{"compound": "hexagonal SbTaP2I2", "space_group": "P-6m2", "method": "DFT (LDA)", "average DOS within approximately ±0.2 eV of the Fermi level [states/eV per atom]": 0.431}
{"compound": "TiP-type ZrAs", "method": "DFT (PBE)", "average DOS within approximately ±0.2 eV of the Fermi level [states/eV per atom]": 0.306}
{"compound": "monoclinic Mn2Fe3Ni5", "space_group": "P2/m", "system": "-1.5% isotropic strain within the (001) plane", "method": "DFT (PBE)", "average DOS within approximately ±0.2 eV of the Fermi level [states/eV per atom]": 0.831, "degree of spin polarisation around E_F [%]": -26.33, "largest on-site spin moment [μB]": 3.208, "strain energy [meV atom⁻¹]": 5.034, "average in-plane stress (σ_xx + σ_yy)/2 (tensile > 0) [GPa]": -3.999}
{"compound": "orthorhombic Ta3VC4", "space_group": "Pmmm", "method": "DFT (PBE)", "average DOS within approximately ±0.2 eV of the Fermi level [states/eV per atom]": 0.397}
{"compound": "Ba2TaRuO6", "space_group": "P4/mmm", "system": "-2% uniaxial strain along [100]", "method": "DFT (r2SCAN)", "average DOS within approximately ±0.2 eV of the Fermi level [states/eV per atom]": 0.194, "degree of spin polarisation around E_F [%]": -77.81, "largest on-site spin moment [μB]": 0.809, "strain energy [meV atom⁻¹]": 5.283, "uniaxial stress (tension positive) [GPa]": -5.952}
{"compound": "hexagonal ordered ZnSe0.5Te0.5", "space_group": "P-6m2", "method": "PW91", "average DOS within approximately ±0.2 eV of the Fermi level [states/eV per atom]": 0.229, "mean carrier speed at the Fermi energy [10⁵ m/s]": 5.003}
{"compound": "tetragonal W4NS", "space_group": "I-4m2", "method": "LAK", "average DOS within approximately ±0.2 eV of the Fermi level [states/eV per atom]": 0.746}
{"compound": "rhombohedral InAlPBi", "space_group": "R3m", "system": "-3% isotropic strain within the (0001) plane", "method": "DFT (LDA)", "remark": "doubtful", "average DOS within approximately ±0.2 eV of the Fermi level [states/eV per atom]": 0.026}
{"compound": "beta1-SiNi3", "method": "DFT (PBE)", "remark": "doubtful", "average DOS within approximately ±0.2 eV of the Fermi level [states/eV per atom]": 0.482}
{"compound": "rhombohedral GeGa2Te4", "space_group": "R-3m", "system": "uniaxial [0001] strain of +3%, laterally clamped", "method": "rev-vdW-DF2", "average DOS within approximately ±0.2 eV of the Fermi level [states/eV per atom]": 0.385, "strain energy [meV atom⁻¹]": 1.817, "uniaxial stress (tension positive) [GPa]": 0.875}
{"compound": "rhombohedral Cu2Bi2PNCl2", "space_group": "R3m", "system": "under 1.5 GPa", "method": "DFT (LDA)", "average DOS within approximately ±0.2 eV of the Fermi level [states/eV per atom]": 0.537}
{"compound": "tetragonal VWO5", "space_group": "I4mm", "system": "constrained to the SnWO5 lattice", "method": "DFT (LDA)", "average DOS within approximately ±0.2 eV of the Fermi level [states/eV per atom]": 0.386, "largest on-site spin moment [μB]": 0.000}
{"compound": "trigonal LiGaSSe", "space_group": "P3m1", "method": "vdW-DF-cx", "average DOS within approximately ±0.2 eV of the Fermi level [states/eV per atom]": 0.244}
{"compound": "cubic TiAs", "space_group": "Fm-3m", "system": "-3% isotropic strain within the (001) plane", "method": "DFT (PBE)", "average DOS within approximately ±0.2 eV of the Fermi level [states/eV per atom]": 0.741, "mean carrier speed at the Fermi energy [10⁵ m/s]": 4.513, "strain energy [meV atom⁻¹]": 32.94, "average in-plane stress (σ_xx + σ_yy)/2 (tensile > 0) [GPa]": -10.95}
{"compound": "cubic TiN", "space_group": "Fm-3m", "system": "constrained to the ZrN lattice", "method": "DFT (PBE)", "average DOS within approximately ±0.2 eV of the Fermi level [states/eV per atom]": 0.607, "mean carrier speed at the Fermi energy [10⁵ m/s]": 5.321, "Hill-averaged shear modulus G_H [GPa]": 76.48, "modulus of elasticity (Hill average) [GPa]": 175.5, "elastic stiffness constant C11 [GPa]": 133.7, "elastic stiffness constant C12 [GPa]": 57.68, "lab value": "unstrained TiN (cubic, Fm-3m): shear modulus = 192 GPa, Young's modulus = 370 GPa"}
{"compound": "tetragonal Pb2ZrTaO6", "space_group": "P4/mmm", "method": "DFT (LDA)", "average DOS within approximately ±0.2 eV of the Fermi level [states/eV per atom]": 0.444}
{"compound": "hexagonal NbMoSe4", "space_group": "P-6m2", "system": "-3.6% isotropic strain within the (0001) plane", "method": "WC", "average DOS within approximately ±0.2 eV of the Fermi level [states/eV per atom]": 0.534}
{"compound": "TiHfMoSi6", "space_group": "P2", "method": "DFT (PBEsol)", "average DOS within approximately ±0.2 eV of the Fermi level [states/eV per atom]": 0.266}
{"compound": "Mo6AgPt", "space_group": "Pm-3", "method": "DFT (PBEsol)", "average DOS within approximately ±0.2 eV of the Fermi level [states/eV per atom]": 0.797}
{"compound": "trigonal HgSiBi2", "space_group": "P3m1", "method": "DFT (PBE)", "average DOS within approximately ±0.2 eV of the Fermi level [states/eV per atom]": 0.498, "mean carrier speed at the Fermi energy [10⁵ m/s]": 4.718}
{"compound": "C40 TaSi2", "space_group": "P6222", "method": "r2SCAN+rVV10", "average DOS within approximately ±0.2 eV of the Fermi level [states/eV per atom]": 0.316, "Hill-averaged shear modulus G_H [GPa]": 158.8, "modulus of elasticity (Hill average) [GPa]": 376.5, "energy per atom referenced to the MoSi2-type structure [meV atom⁻¹]": -81.00, "Poisson's ratio (Voigt–Reuss–Hill average)": 0.185, "polycrystalline longitudinal elastic wave velocity v_l [km s⁻¹]": 6.709, "lab value": "shear modulus = 151 GPa (295 K, resonant ultrasound spectroscopy), Young's modulus = 357 GPa, Poisson's ratio = 0.19 (295 K, resonant ultrasound spectroscopy)"}
{"compound": "D022 VAl3", "method": "LAK", "remark": "doubtful", "average DOS within approximately ±0.2 eV of the Fermi level [states/eV per atom]": 0.153}
{"compound": "hexagonal LaRh5", "space_group": "P6/mmm", "system": "constrained to the LaCo5 lattice", "method": "vdW-DF2", "average DOS within approximately ±0.2 eV of the Fermi level [states/eV per atom]": 1.096}
{"compound": "BaSc2Zr", "space_group": "P-6m2", "system": "on the lattice of BaY2Zr", "method": "TPSS", "average DOS within approximately ±0.2 eV of the Fermi level [states/eV per atom]": 1.562}
{"compound": "WMoO5", "space_group": "Amm2", "method": "LAK", "average DOS within approximately ±0.2 eV of the Fermi level [states/eV per atom]": 0.293}
{"compound": "trigonal SnWS2Se2", "space_group": "P3m1", "method": "PBE+D3(BJ)", "average DOS within approximately ±0.2 eV of the Fermi level [states/eV per atom]": 0.238}
{"compound": "Ir2Ni2SiGe3", "space_group": "Pm", "method": "AM05", "remark": "doubtful: the k-mesh, or the interpolation on it, may be too coarse", "average DOS within approximately ±0.2 eV of the Fermi level [states/eV per atom]": 0.320}
{"compound": "trigonal Ga2CO", "space_group": "P3m1", "system": "under 10 GPa", "method": "DFT (PBEsol)", "average DOS within approximately ±0.2 eV of the Fermi level [states/eV per atom]": 0.122}
{"compound": "hexagonal Ru5Ir", "space_group": "P-6m2", "system": "+2.4% [1-100] uniaxial strain", "method": "DFT (r2SCAN)", "remark": "doubtful: the k-mesh, or the interpolation on it, may be too coarse", "average DOS within approximately ±0.2 eV of the Fermi level [states/eV per atom]": 0.778}
{"compound": "orthorhombic CoNi2Si6", "space_group": "Immm", "system": "uniaxial [010] strain of +2%, laterally clamped", "method": "DFT (LDA)", "average DOS within approximately ±0.2 eV of the Fermi level [states/eV per atom]": 0.163}
{"compound": "orthorhombic TiTaCoAl3", "space_group": "Amm2", "system": "+2.25% isotropic strain within the (010) plane", "method": "vdW-DF-cx", "average DOS within approximately ±0.2 eV of the Fermi level [states/eV per atom]": 0.496, "strain energy [meV atom⁻¹]": 8.871, "average in-plane stress (σ_xx + σ_yy)/2 (tensile > 0) [GPa]": 3.981}
{"compound": "Ba2Cu2PSb", "space_group": "P-6m2", "system": "+1% biaxial strain in the (0001) plane", "method": "DFT (PBEsol)", "remark": "doubtful", "average DOS within approximately ±0.2 eV of the Fermi level [states/eV per atom]": 0.203, "strain energy [meV atom⁻¹]": 1.880}